DFT results

Q: What does PBE give for ordered MnSe0.5Te0.5 in P-6m2 (+2.4% biaxial strain in the (0001) plane)?
A: The volume per atom is 21.7 Å³/atom.

Task: estimate the PBE result for ordered CdIn0.5Ga0.5AlO4 in Pm.
Answer: volume per atom 12.1 Å³/atom

Q: What does LDA give for MoReSe4 in P-6m2?
A: The volume per atom is 19.0 Å³/atom.

Q: What does PBE give for MoSi6TaV in P2?
A: The volume per atom is 13.7 Å³/atom.

Q: What does rigid-ion Morse (force field) give for Cr2O3 in R-3c (at 5 GPa)?
A: The volume per atom is 9.6 Å³/atom.
When Cr2O3 (R-3c) at ambient pressure is measured, the volume is 9.64 Å³/atom (diffraction).

Q: What does PBE give for CuPt-ordered GaAs0.5Sb0.5?
A: The volume per atom is 26.9 Å³/atom.

Task: estimate the PBEsol result for ordered AlP0.5Sb0.5 in P3m1 (-0.5% uniaxial strain along [11-20]).
Answer: volume per atom 24.4 Å³/atom

Task: estimate the SevenNet-0 (machine-learned potential) result for AlInO4Zn in R3m.
Answer: volume per atom 11.7 Å³/atom

Q: What does LDA give for HgSe6Zn5 in P3m1?
A: The volume per atom is 22.4 Å³/atom.

Task: estimate the rev-vdW-DF2 result for SnPb2Se2Te in P3m1.
Answer: volume per atom 30.3 Å³/atom

Q: What does PBEsol give for AuCo2In2 in P3m1?
A: The volume per atom is 16.5 Å³/atom.

Q: What does PBE give for ordered Si0.5Sn0.5 in Pmm2?
A: The volume per atom is 27.8 Å³/atom.

Q: What does PBE+D3(BJ) give for indium(II) telluride in C2/m?
A: The volume per atom is 30.2 Å³/atom.
In the lab, InTe (Fm-3m) shows a volume of 29.22 Å³/atom (diffraction).

Q: What does PET-OMat-S (machine-learned potential) give for ordered Cd0.5Hg0.5BeTe2 in P3m1?
A: The volume per atom is 29.3 Å³/atom.

Task: estimate the PBE result for C7Si6Zr in R3m.
Answer: volume per atom 11.3 Å³/atom

Task: estimate the PBE result for cubic ReO3 in Pm-3m.
Answer: volume per atom 13.5 Å³/atom
As measured, it has a volume of 13.02 Å³/atom (diffraction).

Task: estimate the PBEsol result for ordered Mg0.2Zn0.8O in P3m1 (-1% biaxial strain in the (0001) plane).
Answer: volume per atom 11.7 Å³/atom

Q: What does LDA give for NbS4Se4W3 in Pm?
A: The volume per atom is 18.6 Å³/atom.

Q: What does PBE give for IrO2 in P42/mnm?
A: The volume per atom is 10.8 Å³/atom.
As measured, IrO2 (P42/mnm) has a volume of 10.68 Å³/atom (diffraction).

Task: estimate the PET-OMAD-S+D3(BJ) (machine-learned potential) result for silicon(IV) oxide in Pccn (+2% biaxial strain in the (100) plane).
Answer: volume per atom 13.9 Å³/atom
When unstrained SiO2 (P3221) is measured, the volume is 12.56 Å³/atom (298 K, diffraction).

Task: estimate the PBEsol result for HfSiO4 in F-43m.
Answer: volume per atom 22.9 Å³/atom
Measurements on HfSiO4 (I41/amd) find a volume of 10.73 Å³/atom (diffraction).

Q: What does MACE-MPA-0 (machine-learned potential) give for AgAlAs2P2 in C2 (at 1 GPa)?
A: The volume per atom is 21.1 Å³/atom.

Q: What does r2SCAN give for C3Ta2Zr in P21/m?
A: The volume per atom is 11.7 Å³/atom.

Q: What does PBEsol give for O7TeZr4 in Pmm2 (+1.2% uniaxial strain along [010])?
A: The volume per atom is 14.2 Å³/atom.

Q: What does r2SCAN give for C2SiTaTi2 in P3m1?
A: The volume per atom is 12.3 Å³/atom.

Q: What does PBE give for distrontium copper trioxide in Immm?
A: The volume per atom is 15.0 Å³/atom.
In the lab, Sr2CuO3 (Immm) shows a volume of 14.54 Å³/atom (diffraction).

Q: What does GFN1-xTB (tight binding) give for InGaAlAs3 in P3m1?
A: The volume per atom is 23.6 Å³/atom.

Task: estimate the PBEsol result for ordered Ta0.5Nb0.5N in Cm.
Answer: volume per atom 12.8 Å³/atom

Task: estimate the PBE result for MgO6Zn5 in Cm.
Answer: volume per atom 12.4 Å³/atom

Task: estimate the PBEsol result for α-trizinc diphosphide.
Answer: volume per atom 17.9 Å³/atom
Experiment gives it a volume of 18.59 Å³/atom (diffraction).

Task: estimate the PBE result for ordered Hf0.25Zr0.75Se2 in P-4m2.
Answer: volume per atom 24.2 Å³/atom

Q: What does rVV10 give for Ga2AlBN4 in Cm (at 3 GPa)?
A: The volume per atom is 12.0 Å³/atom.